{"formula": "In2SeCl4", "sg": "I4/mmm, #139", "xc": "DD-r2SCANH", "calculated band gap [eV]": 3.4}
{"formula": "Sr2NiI6", "sg": "C2/m, #12", "xc": "DFT-LDA", "remark": "doubtful: it includes the strain energy of another functional's geometry", "formation energy [eV per atom]": -1.4}
{"formula": "Pb2Sn2S3Se", "sg": "R3m", "xc": "PET-OMAD-S (machine-learned potential)", "volume [Å³ per atom]": 25}
{"formula": "Zr3AuGa5", "sg": "P-62m, #189", "xc": "HSE06 hybrid DFT", "remark": "doubtful: it includes the strain energy of another functional's geometry", "formation energy [eV per atom]": -0.5}
{"formula": "TiFeCoAl", "sg": "F-43m, #216", "xc": "DFT (PBEsol)", "formation energy [eV per atom]": -0.6}
{"formula": "Ag8SF6", "sg": "R-3, #148", "xc": "r2SCAN meta-GGA", "calculated band gap [eV]": 0.3}
{"formula": "Pt4NiAu", "sg": "P4/mmm", "xc": "r2SCAN meta-GGA", "remark": "doubtful; without LO-TO splitting", "highest zone-center phonon [cm⁻¹]": 241}
{"formula": "RuPt5", "sg": "Cmmm, #65", "xc": "DFT (PBEsol)", "density of states within about 0.2 eV of the Fermi level [states/eV per atom]": 1.527, "shear modulus (Hill average) [GPa]": 106.7, "Young's modulus (Hill average) [GPa]": 285.7, "Poisson's ratio (Hill average)": 0.339, "longitudinal speed of sound in a polycrystal [km/s]": 4.659, "transverse speed of sound in a polycrystal [km/s]": 2.297}
{"formula": "MnCd3Se4", "sg": "P-42m", "case": "on the lattice of MnHg3Se4", "xc": "DFT (PBEsol)", "highest zone-centre vibration of the computed cell [cm⁻¹]": 223.4, "largest spin moment on one atom [μB]": 4.219}
{"formula": "InGa2Al3As6", "sg": "Pmm2", "xc": "SCAN", "remark": "doubtful: it includes the strain energy of another functional's geometry", "formation energy [eV per atom]": -0.5}
{"formula": "Hg5Se4Te", "sg": "R3m, #160", "case": "-1.2% axial strain in the [0001] direction", "xc": "r2SCAN meta-GGA", "mean transverse strain [%]": 0.373}
{"formula": "Cd5ZnTe3SSe2", "sg": "Cm, #8", "xc": "PET-OMat-S (machine-learned potential)", "volume [Å³ per atom]": 31}
{"formula": "Ba2Ag2SeTeF2", "sg": "P4mm, #99", "case": "(100)-plane biaxial strain: +3%", "xc": "PET-MAD-S 1.6 (machine-learned potential)", "energy relative to the unstrained cell [meV/atom]": 11.59, "mean in-plane stress, positive in tension [GPa]": 2.503}
{"formula": "Pb4CdSe5", "sg": "R-3m, #166", "xc": "r2SCAN meta-GGA", "lowest optical phonon at the zone centre (negative if imaginary) [cm⁻¹]": 31.50}
{"formula": "AlBN2", "sg": "Cm", "case": "at 1.5 GPa", "xc": "DFT-LDA", "volume [Å³ per atom]": 9}
{"formula": "orthorhombic silver aluminate", "xc": "HSE06 hybrid DFT", "density [g/cm³]": 5.392, "mean distance to the nearest neighbour [Å]": 1.910, "lattice constant a [Å]": 5.451, "lattice constant b [Å]": 6.975, "lattice constant c [Å]": 5.405, "mean distance from the Ag site to its 4 nearest neighbours [Å]": 2.413, "measured": "a = 5.431, b = 6.98, c = 5.375 Å (diffraction, on the paper's own axes)"}